DFT results

rhombohedral Pt2Cu3 in R-3m, #166, biaxial ε_∥ = +2.4%, (0001) plane by SevenNet-l3i5 (machine-learned potential) → energy relative to the unstrained cell 15.94 meV/atom, mean in-plane stress, positive in tension 7.399 GPa
tetragonal Ga4AsSb3 in P-4m2, #115, using the Al4AsSb3 cell parameters by SCAN0 → calculated band gap 1.1 eV [experimental value: unstrained GaAs0.25Sb0.75 (alloy, F-43m): band gap 0.68 eV (polycrystal, 300 K, optical)]
MoVTe4 in P-6m2 by rVV10 → lowest optical phonon at the zone centre (negative if imaginary) 21.85 cm⁻¹
ScInN2 in P4mm by PBEsol → hole mass (harmonic mean over directions) 0.662 m_e, shear modulus (Hill average) 121.7 GPa, Young's modulus (Hill average) 302.0 GPa, elastic constant C11 377.5 GPa, elastic constant C12 80.44 GPa
CuTlSe2 in I-42d by optB88-vdW (remark: doubtful: it includes the strain energy of another functional's geometry) → energy of formation -0.2 eV per atom [experimental value: formation enthalpy -97.91 kJ/mol (298 K, EMF)]
rhombohedral TaBS in R-3m, #166 by rVV10 → calculated band gap 0.0 eV
tetragonal SrCa2NAs in P4/mmm, #123 by GAM → elastic constant C44 37.29 GPa, Poisson's ratio (Hill average) 0.166, longitudinal speed of sound in a polycrystal 5.441 km/s, transverse speed of sound in a polycrystal 3.443 km/s, elastic Debye temperature 388.9 K
tetragonal CsBaSb in P4/nmm, #129 by r2SCAN → lowest optical phonon at the zone centre (negative if imaginary) 22.26 cm⁻¹
cubic ZrNbAl4 in F-43m, #216, biaxial ε_∥ = +0.5%, (001) plane by PBEsol (remark: without LO-TO splitting) → top optical phonon 518 cm⁻¹
cubic HfZr3P4 in Pm-3m, #221 by PBEsol (remark: without LO-TO splitting) → top optical phonon 353 cm⁻¹
tetragonal Ni2CuAl in I4/mmm, #139, biaxial ε_∥ = -1%, (001) plane by PET-OMat-S (machine-learned potential) → volume 11 Å³ per atom
hexagonal TiSi2C3 in P6_3mc, #186, under uniaxial strain of +3% in the [0001] direction by PET-MAD-S 1.6 (machine-learned potential) → energy relative to the unstrained cell 12.05 meV/atom, uniaxial stress, positive in tension 11.55 GPa
VRh in Cmcm by HSE06 → volume 13 Å³ per atom [experimental value: VRh (P4/mmm): volume 13.58 Å³/atom (diffraction)]
ZnSnSb2 in I-42d, -2% uniaxial strain along [110] by PET-MAD-S 1.6+D3(BJ) (machine-learned potential) → lowest optical phonon at the zone centre (negative if imaginary) 55.24 cm⁻¹
rhombohedral Mg3Zn4Te7 in R3m, #160 by r2SCAN+D3(BJ) → calculated band gap 1.9 eV
rhombohedral Hf2GaO in R3m, #160, using the Ti2GaO cell parameters by HSE06 → calculated band gap 0.0 eV
wurtzite MgTe in P6_3mc, #186 by PET-MAD-S 1.6 (machine-learned potential) → volume 34 Å³ per atom [experimental value: volume 32.42 Å³/atom (diffraction)]
V3Mo2 in I4/mmm by PBEsol → energy of formation -0.1 eV per atom
monoclinic LaAlSe2 in P2_1/m, #11 by PBEsol → lowest optical phonon at the zone centre (negative if imaginary) 69.84 cm⁻¹
tetragonal ZrNI in P4/nmm, #129 by MACE-MPA-0+D3(BJ) (machine-learned potential) → lowest optical phonon at the zone centre (negative if imaginary) -39.88 cm⁻¹
cubic K2YO6Br in Fm-3m, #225 by MACE-MPA-0 (machine-learned potential) → volume 14 Å³ per atom
rhombohedral Sb2ScAlO6 in R3m, #160 by PBEsol → volume 13 Å³ per atom
Zn3BiI3 in Pm by r2SCAN → lowest optical phonon at the zone centre (negative if imaginary) 26.17 cm⁻¹
Ba4Mn4Sn3Ge in I4mm by PBEsol (remark: not the ground state) → energy of formation -0.2 eV per atom